Benchmark for scheelite-type SrZnF4

Volume
- calculated, MACE-MPA-0 (machine-learned potential): 15.28 Å³/atom
- calculated, r²SCAN+rVV10: 14.13 Å³/atom
- calculated, vdW-DF2: 15.47 Å³/atom
- calculated, DFT (PBE): 15.12 Å³/atom
- calculated, CHGNet 0.3.0 (machine-learned potential): 15.02 Å³/atom
- calculated, r²SCAN0: 14.18 Å³/atom
- calculated, r2SCAN meta-GGA: 14.37 Å³/atom
- calculated, HSEsol: 14.08 Å³/atom
- calculated, SevenNet-l3i5 (machine-learned potential): 15.15 Å³/atom
- calculated, HISS: 14.48 Å³/atom
- calculated, HSE06 hybrid DFT: 14.7 Å³/atom
- calculated, PET-MAD-S 1.6+D3(BJ) (machine-learned potential): 14.22 Å³/atom
- calculated, DFT (PBEsol): 14.29 Å³/atom
- lab: 14.42 Å³/atom (diffraction)

Lattice constant a
- calculated, DFT (PBEsol): 5.431 Å
- calculated, HSE06 hybrid DFT: 5.493 Å
- calculated, r2SCAN meta-GGA: 5.452 Å
- lab: 5.44 Å (scheelite)
- lab: 5.448 Å (diffraction)

Melting point
- calculated, PET-MAD, by thermodynamic integration, by a universal potential: 891 K
- lab: 729 °C, or 1002 K

Lattice constant c
- calculated, r2SCAN meta-GGA: 11.62 Å
- calculated, DFT (PBEsol): 11.62 Å
- calculated, HSE06 hybrid DFT: 11.75 Å
- lab: 11.657 Å (diffraction)
- lab: 11.645 Å (scheelite)